Computed values

Calculations on ordered Sn0.3125Ge0.6875 (Pmm2) (+1.5% (010) biaxial strain) with PBEsol yield an electronic density of states near the Fermi level (within about 0.4 eV) of 0.085 states/eV per atom, a strain energy of 4.280 meV/atom and an avg. in-plane stress (+ = tension) of 1.678 GPa.
Calculations on AlNiTi (Amm2) (+2% [010] uniaxial strain) with LDA yield a mean atomic volume of 13 Å³/atom.
Calculations on Al2Mg3N4 (C2/c) (+2.4% strain along the [100] axis, no transverse cell relaxation) with PBEsol yield an electron effective mass m* of 0.26 m₀.
With r²SCAN+D3(BJ), we obtain for WSnS3Se (P3m1) (+1% (0001) biaxial strain) a mean atomic volume of 21 Å³/atom.
Calculations on Mg2SeTe (R3m) with PET-OMat-S (machine-learned potential) yield an isotropic shear modulus μ (Hill approximation) of 13.15 GPa, a VRH-averaged elastic modulus E of 35.48 GPa, a stiffness matrix element C11 of 60.70 GPa, a stiffness matrix element C12 of 30.50 GPa, a stiffness matrix element C13 of 26.37 GPa and a stiffness matrix element C33 of 65.22 GPa.
With PET-OMat-S (machine-learned potential), we obtain for w-BN (P63mc) (-0.75% (0001) biaxial strain) a mean atomic volume of 6 Å³/atom. Experimentally, unstrained BN (F-43m) has a volume of 5.91 Å³/atom (diffraction).
With SCAN, we obtain for a two-dimensional crystal of ZnSnSSe (remark: doubtful) a CBM depth below vacuum of 4.6 eV.
Calculations on Ru2Lu3 (P63/m) with PBE (remark: doubtful) yield an electronic density of states near the Fermi level (within about 0.2 eV) of 0.456 states/eV per atom.